Q: What does SevenNet-0 (machine-learned potential) give for Cd5S4Te in I-4?
A: The volume is 28.0 Å³ per atom.

Task: estimate the r2SCAN result for intermetallic Nb2PtCo3 in R-3m (+1% [1-100] uniaxial strain).
Answer: density of states within about 0.2 eV of the Fermi level 1.397 states/eV per atom, energy relative to the unstrained cell 1.313 meV/atom and uniaxial stress, positive in tension 3.179 GPa

Q: What does LDA (VWN) give for CeBiO2Te in P21/m?
A: The density of states within about 0.2 eV of the Fermi level is 1.879 states/eV per atom, the spin polarisation near the Fermi level is 81.43 % and the largest spin moment on one atom is 0.685 μB.

Q: What does rMS-RPBEl give for NaAu3MnTe4 (sodium gold manganese telluride) in P-43m (remark: doubtful)?
A: The density of states within about 0.2 eV of the Fermi level is 0.447 states/eV per atom.

Task: estimate the WC result for Sr3Ga3Ge2TaO14 in P321 ((0001)-plane biaxial strain: +1%).
Answer: calculated smallest direct gap 3.565 eV

Task: estimate the r2SCAN result for intermetallic RuNi2Pt2Pd in P4/mmm ((001)-plane biaxial strain: -1%).
Answer: magnetic moment 0.37 μB per atom

Task: estimate the PET-MAD-S 1.6 (machine-learned potential) result for Au2CdSiS3Te in Cm.
Answer: bulk modulus 36 GPa

Q: What does optB88-vdW give for SrIrRhO6 (strontium iridium rhodium oxide) in P-31m?
A: The magnetic moment is 0.08 μB per atom.

Task: estimate the MACE-MPA-0 (machine-learned potential) result for In4GeS3 in I4/mmm.
Answer: elastic constant C44 20.43 GPa, Poisson's ratio (Hill average) 0.316, longitudinal speed of sound in a polycrystal 4.149 km/s, transverse speed of sound in a polycrystal 2.151 km/s and elastic Debye temperature 253.3 K

Task: estimate the r2SCAN result for ScAgHfS4 (scandium silver hafnium sulfide) in Imma (-2% [010] uniaxial strain).
Answer: calculated band gap 1.03 eV

Task: estimate the EAM (force field) result for Ni2Pd in P2/m.
Answer: shear modulus (Hill average) 37.88 GPa, Young's modulus (Hill average) 104.7 GPa, Poisson's ratio (Hill average) 0.382, longitudinal speed of sound in a polycrystal 4.455 km/s, transverse speed of sound in a polycrystal 1.950 km/s and elastic Debye temperature 283.0 K

Task: estimate the LDA result for AgF2 in Cmce (remark: doubtful: a missing or small moment may come from starting with too little spin, or none).
Answer: density of states within about 0.2 eV of the Fermi level 0.582 states/eV per atom

Q: What does PET-OMat-S (machine-learned potential) give for GaAl2Sb3 (gallium aluminum antimonide) in P3m1?
A: The shear modulus (Hill average) is 28.80 GPa, the Young's modulus (Hill average) is 72.03 GPa, the elastic constant C11 is 91.59 GPa, the elastic constant C12 is 29.22 GPa, the elastic constant C13 is 23.47 GPa and the elastic constant C33 is 97.13 GPa.

Q: What does MACE-MPA-0 (machine-learned potential) give for intermetallic Mn3CoFe6Ni6 in I4mm (-1.5% [001] uniaxial strain)?
A: The volume is 11.6 Å³ per atom.

Q: What does r2SCAN+rVV10 give for TiZrVS6 in P3m1 (on the lattice of HfZrVS6)?
A: The magnetic moment is 0.11 μB per atom.

Task: estimate the PBEsol result for Sr2NiO3I in P4/nmm.
Answer: transverse speed of sound in a polycrystal 2.018 km/s and elastic Debye temperature 256.8 K

Task: estimate the r2SCAN+D3(BJ) result for InSnO3 (indium tin oxide) in P-31m.
Answer: calculated band gap 1.50 eV

Task: estimate the PBEsol result for C4H14Br2CoN2O6 in P21/c (on the lattice of C4H14Cl2CoN2O6).
Answer: magnetic moment 0.10 μB per atom

Q: What does MACE-MPA-0 (machine-learned potential) give for Mg4La4BiP3O2 in Amm2?
A: The formation energy is -1.48 eV per atom.

Task: estimate the PBEsol result for MgAg2SiSSe3 in Cm.
Answer: formation energy -0.51 eV per atom

Q: What does r2SCAN-L give for CaAg2PbSSe3 in P1 (at 2 GPa)?
A: The density of states within about 0.2 eV of the Fermi level is 0.475 states/eV per atom.

Q: What does PBEsol give for LaCoGe3 (lanthanum cobalt germanide) in I4mm ((001)-plane biaxial strain: -1%)?
A: The volume is 17.9 Å³ per atom.
In experiments on unstrained LaCoGe3 (I4mm), the volume is 18.67 Å³/atom (diffraction).

Task: estimate the r2SCAN result for Sc3IrO6 (scandium iridium oxide) in R-3 (ε_biax = +1% in the (0001) plane, all other strains zero) (remark: doubtful).
Answer: energy relative to the unstrained cell 2.691 meV/atom

Q: What does rVV10 give for C10H8Br2I2N2Pd in P-1?
A: The density is 2.895 g/cm³, the mean distance to the nearest neighbour is 1.366 Å, the lattice constant a is 5.587 Å, the lattice constant b is 7.266 Å, the lattice constant c is 9.945 Å and the mean distance from the I site to its first shell of neighbours is 2.678 Å.

Task: estimate the EAM (force field) result for Ni5Co2Ag4 in Cm (remark: without LO-TO splitting).
Answer: highest zone-center phonon 236 cm⁻¹

Task: estimate the HSE06 result for Au2CdGeS3Se in Cm.
Answer: formation energy -0.28 eV per atom

Task: estimate the HSE06 result for Ti2Cr in I4/mmm (-1.5% biaxial strain in the (001) plane).
Answer: calculated band gap 0.00 eV

Q: What does HSE06 give for Ga6N2P3As in P3m1 (remark: doubtful: it includes the strain energy of another functional's geometry)?
A: The formation energy is -0.25 eV per atom.

Task: estimate the PBEsol result for Hg2WMoN4 (mercury tungsten molybdenum nitride) in P-6m2.
Answer: volume 12.5 Å³ per atom

Task: estimate the SOGGA11 result for MgHgSi2P4 in I-4 (remark: doubtful: it includes the strain energy of another functional's geometry).
Answer: formation energy -0.27 eV per atom

Q: What does PBEsol give for intermetallic Hf2Ga3 in Cmcm (+1.5% [010] uniaxial strain)?
A: The volume is 17.5 Å³ per atom.
When unstrained Hf2Ga3 (Fdd2) is measured, the volume is 17.53 Å³/atom (diffraction).

Task: estimate the r2SCAN result for Ti2Te3 (titanium telluride) in R-3 ((10-10)-plane biaxial strain: +1.5%).
Answer: lattice constant c 19.30 Å, density 6.144 g/cm³, mean distance to the nearest neighbour 2.780 Å, shortest distance from Ti to its first shell of neighbours 2.773 Å, longest distance from Ti to its first shell of neighbours 3.083 Å and strain normal to the (10-10) plane -0.932 %